{"compound": "CsLi2H3O3", "space_group": "#11", "system": "O-site P (PO) (site 2 of 3), doped with 16.7% phosphorus", "method": "DD-RSH-CAM", "remark": "doubtful", "calculated largest eigenvalue gap in the neighborhood of the Fermi level [eV]": 3.481}
{"compound": "alpha-La2W2O9", "system": "W-site Sc (ScW) (5-fold site), 1 in every 4 substituted", "method": "vdW-DF2", "calculated largest eigenvalue gap in the neighborhood of the Fermi level [eV]": 2.444, "calculated ε(lowest unoccupied) − ε(highest occupied) [eV]": 0.507}
{"compound": "SrCu3O4", "space_group": "#65", "system": "neutral Sr antisite on the Cu site (SrCu) (site 2 of 2), 32-atom host supercell", "method": "r2SCAN+D3(BJ)", "remark": "doubtful", "calculated largest eigenvalue gap in the neighborhood of the Fermi level [eV]": 0.487, "calculated ε(lowest unoccupied) − ε(highest occupied) [eV]": 0.487}
{"compound": "stannite Cu2ZnSiTe4", "system": "Si-site Pb (PbSi), 1 in every 5 substituted", "method": "HSE06 hybrid DFT", "remark": "doubtful", "calculated largest eigenvalue gap in the neighborhood of the Fermi level [eV]": 0.629, "calculated ε(lowest unoccupied) − ε(highest occupied) [eV]": 0.629, "lab value": "undoped Cu2ZnSiTe4 (tetragonal, I-42m): band gap 1.47 eV"}
{"compound": "ZnSnO3", "space_group": "R32", "system": "neutral F interstitial, 40-atom cell", "method": "HSE06 hybrid DFT", "calculated largest eigenvalue gap in the neighborhood of the Fermi level [eV]": 2.678, "calculated ε(lowest unoccupied) − ε(highest occupied) [eV]": 0.000, "total spin magnetic moment of the cell [μ_B]": 1, "largest on-site spin moment [μ_B]": 0.098, "lab value": "ZnSnO3 (phase not stated): band gap 3.5 eV (1e+20 carriers per cm³)"}
{"compound": "Cu2MnGeS4", "space_group": "#121", "method": "sX-LDA", "calculated largest eigenvalue gap in the neighborhood of the Fermi level [eV]": 1.843, "calculated ε(lowest unoccupied) − ε(highest occupied) [eV]": 1.843, "largest on-site spin moment [μ_B]": 4.654, "lab value": "Cu2MnGeS4 (Pmn21): band gap 1.9 eV; Cu2MnGeS4 (Pmn21): ordered moment 4.3 μB (for Mn, neutron diffraction)"}
{"compound": "Ag4CdGe2S7", "space_group": "Cc", "system": "Sn substituting for S (site 7 of 7), 1 in 14", "method": "rev-vdW-DF2", "calculated largest eigenvalue gap in the neighborhood of the Fermi level [eV]": 0.481, "calculated ε(lowest unoccupied) − ε(highest occupied) [eV]": 0.481}
{"compound": "wurtzite CdSe", "space_group": "P63mc", "system": "Mn substituting for Cd, 1 in 18", "method": "HSE06 hybrid DFT", "calculated largest eigenvalue gap in the neighborhood of the Fermi level [eV]": 1.518, "calculated ε(lowest unoccupied) − ε(highest occupied) [eV]": 1.518, "total spin magnetic moment of the cell [μ_B]": 5, "largest on-site spin moment [μ_B]": 4.567, "lab value": "undoped CdSe (α, P63mc): band gap 1.74 eV (298 K)"}